Simulation summary

Compound & Symmetry & Functional & Remark & Result & experimental value \\
\hline
clinopyroxene FeCaSi$_{2}$O$_{6}$ & - & PBE & - & unit cell dimension a 10.036 Å; b-axis lattice constant 8.988 Å; length of lattice vector c 5.251 Å; ∠(a, c) 104.16 degrees & a = 9.843, b = 9.007, c = 5.24 Å (1.4 K, powder neutron diffraction, on the paper's own axes) \\
MnSiO$_{3}$ clinopyroxene & - & r²SCAN+D3 & D3 may have made this false & spin magnetic moment μ$_{S}$ on the manganese atom 4.17 Bohr magnetons & - \\
TiBa$_{2}$Ge$_{2}$O$_{8}$ & Cmm2 & HSE06+D3 & - & optical dielectric constant 3.14 & - \\
CrB-type ScSi & Cmcm & PBEsol & - & b-axis lattice constant 9.823 Å; length of lattice vector c 3.640 Å & a = 3.988, b = 9.882, c = 3.659 Å (powder, experimental cell quoted from ICSD 42946, on the paper's own axes) \\
tetragonal Mn$_{2}$Sb & - & r²SCAN & - & atomic volume 18.9 Å3/atom & volume 18.17 Å³/atom (diffraction) \\
ZnS$_{2}$ & Pa$\bar{3}$ & vdW-DF-cx & - & atomic volume 17.2 Å3/atom & - \\
ErCl3 & C2/m & vdW-DF-cx & 4f levels left out & calculated smallest direct gap 4.86 eV & - \\
GdScS3 & Pnma & vdW-DF3-opt2 & - & atomic volume 21.1 Å3/atom & volume 21.24 Å³/atom (diffraction) \\
iseite (Mo$_{3}$Mn$_{2}$O$_{8}$) & - & PBE0 & - & spin magnetic moment μ$_{S}$ on the manganese atom 4.20 Bohr magnetons; spin magnetic moment μ$_{S}$ on the molybdenum atom 0.00 Bohr magnetons & ordered moment 4.2 μB (for Mn, with the two Mn sites' moments constrained to be equal, at 2 K, by neutron diffraction, on a powder) \\
OsCa$_{3}$LiO$_{6}$ & R$\bar{3}$c & PBE & - & calculated energy gap 0.85 eV & - \\
tetragonal ErPO$_{4}$ & - & PET-OMat, harmonic, on a structure that the potential relaxed and DFT didn't & without LO-TO splitting & maximum zone-center phonon frequency (no LO-TO splitting) 1015 cm^-1 & highest zone-centre phonon 1058 cm⁻¹ (295 K, micro-Raman) \\
MoPt2-type VPt2 & Immm & optB88-vdW & - & spin magnetic moment μ$_{S}$ on the vanadium atom 0.00 Bohr magnetons & - \\
wurtzite ZnS & - & r²SCAN0 & - & unit cell dimension a 3.810 Å; length of lattice vector c 6.242 Å & a = 3.82, c = 6.26 Å (wurtzite, 300 K) \\
stolzite (WPbO$_{4}$) & - & PBE0 & - & effective isotropic shear modulus μ 25.0 GPa; E (polycrystalline average) 67.2 GPa; orientation-averaged Poisson's ratio 0.342; elastic tensor component C$_{11}$ 108 GPa; elastic tensor component C$_{12}$ 65.0 GPa; elastic tensor component C$_{13}$ 50.9 GPa & - \\
K2CrO4 & Pnma & BEEF-vdW & - & atomic volume 18.2 Å3/atom & volume 16.84 Å³/atom (diffraction) \\
CsCl-type CsBr & Pm$\bar{3}$m & revPBE & - & elastic tensor component C$_{33}$ 22.3 GPa; elastic tensor component C$_{44}$ 1.8 GPa; elastic tensor component C$_{66}$ 1.8 GPa & C44 7.5 GPa (single crystal, 293 K, ultrasonic) \\
Pb2V2O5(SeO3)2 & P-1 & r²SCAN+D4 & - & ΔH$_{f}$ -1.74 eV atom⁻¹ & - \\
B$_{4}$C & Cm & r²SCAN & - & atomic volume 7.2 Å3/atom & - \\
NiSO4·H2O & C2/c & HSE06 & - & elastic tensor component C$_{33}$ 93.4 GPa; elastic tensor component C$_{44}$ 35.2 GPa; elastic tensor component C$_{66}$ 35.6 GPa & - \\
rock-salt AgBr & Fm$\bar{3}$m & BLYP & - & B$_{0}$ 31 GPa & bulk modulus 40.5 GPa (300 K) \\
CaF2 & Fm-3m & r²SCAN+D3 & - & B$_{0}$ 92 GPa & bulk modulus 84.1 GPa (single crystal, 298 K, from single-crystal elastic constants) \\
Al$_{4}$W & Cm & PBEsol & - & atomic volume 15.8 Å3/atom & - \\
SrO2 & I4/mmm & BEEF-vdW & - & unit cell dimension a 3.581 Å; length of lattice vector c 6.921 Å & a = 5.03 Å (CaC2 type, larger face-centred tetragonal cell) \\
wurtzite ZnO & P63mc & optB88-vdW & - & effective isotropic shear modulus μ 40.9 GPa; E (polycrystalline average) 111 GPa; orientation-averaged Poisson's ratio 0.363; elastic tensor component C$_{11}$ 193 GPa; elastic tensor component C$_{12}$ 114 GPa; elastic tensor component C$_{13}$ 99.6 GPa & shear modulus 44.2 GPa, Young's modulus 124 GPa (298 K), Poisson's ratio 0.357 (zincite, polycrystal, 298 K, 99% dense, ultrasonic interferometry), C11 209.7 GPa (zincite, single crystal, 298 K), C12 121.1 GPa (single crystal), C13 105 GPa (wurtzite) \\